Simulation summary

Task: estimate the PBE+D3(BJ) result for ordered In₀.₅Ga₀.₅Se (R3m) (-1% biaxial strain in the (0001) plane).
Answer: volume 26 Å3/atom

Task: estimate the DFT-PBE result for ordered Ge₀.₂₅Si₀.₇₅ (P3m1) (remark: without LO-TO splitting).
Answer: highest phonon wavenumber at q = 0 (without LO–TO splitting) 481 cm⁻¹
In experiments on Ge0.25Si0.75 (diamond-type random alloy, Fd-3m), the highest zone-centre phonon is 502 cm⁻¹ (film, 300 K, Raman scattering).

Task: estimate the DFT-PBEsol result for anatase-type tin dioxide (I4₁/amd) (-2% uniaxial strain along [110]).
Answer: lowest ω_opt(Γ) (< 0 if imaginary) 142.4 cm⁻¹, mean high-frequency relative permittivity 4.171 and isotropically averaged refractive index n(λ → ∞) 2.042
In the lab, unstrained SnO2 (cassiterite, P42/mnm) shows a refractive index of 1.9968 (at 589 nm). In the lab, unstrained SnO2 (rutile, P42/mnm) shows an electronic permittivity of 4 (directional average).

Task: estimate the DFT-PBEsol result for ZnSnBi₂ (R3m).
Answer: cell length a 4.599 Å, c lattice constant 22.13 Å, crystallographic density Dx 7.402 g/cc, ⟨dNN⟩ 2.772 Å, shortest bond length from Zn to its first coordination sphere 2.676 Å and longest Zn–neighbour distance in the first coordination sphere 2.828 Å

Q: What does DFT (LDA) give for Nb₃WSi₈ (Immm) (on the lattice of Mo3WSi8)?
A: The average DOS within approximately ±0.4 eV of the Fermi level is 0.278 states/eV per atom.

Q: What does MACE-MPA-0 (machine-learned potential) give for Sn5Ge11 (Pmm2) (-1.5% biaxial strain in the (010) plane)?
A: The volume is 26 Å3/atom.

Task: estimate the SevenNet-0 (machine-learned potential) result for Ta3Nb2C5 (C2/m).
Answer: K0 306 GPa

Task: estimate the DFT-PBEsol result for ordered Zr₀.₇₅Hf₀.₂₅ (Pm-3m) (remark: without LO-TO splitting).
Answer: highest phonon wavenumber at q = 0 (without LO–TO splitting) 180 cm⁻¹